DFT results

CsCNS (Pnma)
functional: PET-OMAD-S (machine-learned potential)
volume: 26 Å³/atom
experiment: volume 26.31 Å³/atom (diffraction)

Bi2Sb2Se3Te3 (Pm)
functional: PBE+D3(BJ)
volume: 30 Å³/atom

Nb2Ta2As4Sb3P (Cm)
functional: PET-OMat-S (machine-learned potential)
volume: 20 Å³/atom

Mg4SiGe3N8 (P1)
functional: PBEsol
volume: 11 Å³/atom

PtPdSe2S2 (P21/c)
functional: PET-MAD-S 1.6+D3(BJ) (machine-learned potential)
volume: 21 Å³/atom

D03 WTa3
functional: EAM (force field)
volume: 17 Å³/atom

Pb2K (Fd-3m)
functional: r2SCAN
remark: doubtful: the k-mesh, or the interpolation on it, may be too coarse
volume: 35 Å³/atom
experiment: Pb2K (P63/mmc): volume 34.44 Å³/atom (diffraction)

AlAg6Sb (Pmm2)
functional: PET-MAD-S 1.6 (machine-learned potential)
volume: 18 Å³/atom

TaNbCN (Pmm2)
functional: PET-OMat-S (machine-learned potential)
volume: 11 Å³/atom

rocksalt lead telluride (Fm-3m)
functional: PBE
volume: 36 Å³/atom
experiment: volume 29.18 Å³/atom (diffraction)

GaAl2As3 (Imm2)
functional: r2SCAN
volume: 23 Å³/atom

PtSn4 (Ccce)
functional: LDA
volume: 23 Å³/atom
experiment: volume 23.39 Å³/atom (diffraction)

Ga3Au2Pt (C2)
functional: PBEsol
volume: 18 Å³/atom

GaAl3Sb4 (P-43m)
functional: PBE+D4
volume: 29 Å³/atom

PbCaF4 (P21/m)
functional: PET-MAD-S 1.6 (machine-learned potential)
volume: 14 Å³/atom

Zn3CdSeSTe2 (Cm)
functional: PET-OMAD-S (machine-learned potential)
volume: 26 Å³/atom

Ag3CuO2 (R-3m)
functional: MACE-MPA-0 (machine-learned potential)
volume: 17 Å³/atom

Zn3CdCl8 (R-3m)
functional: r2SCAN+D3(BJ)
volume: 22 Å³/atom

Ti2HfN3 (I4/mmm)
functional: MACE-MPA-0 (machine-learned potential)
volume: 10 Å³/atom

Cd2SeTe (P3m1)
functional: PET-MAD-S 1.6 (machine-learned potential)
volume: 32 Å³/atom

InN (F-43m)
functional: LDA
volume: 15 Å³/atom
experiment: InN (P63mc): volume 15.39 Å³/atom (diffraction)

AlGaNP (P3m1)
functional: PBEsol
volume: 15 Å³/atom

YAlO3 (R32)
functional: LDA
volume: 11 Å³/atom
experiment: YAlO3 (P63/mmc): volume 12.34 Å³/atom (diffraction)

Ni2PdZrSi4 (Pm)
functional: PET-OMat-S (machine-learned potential)
volume: 14 Å³/atom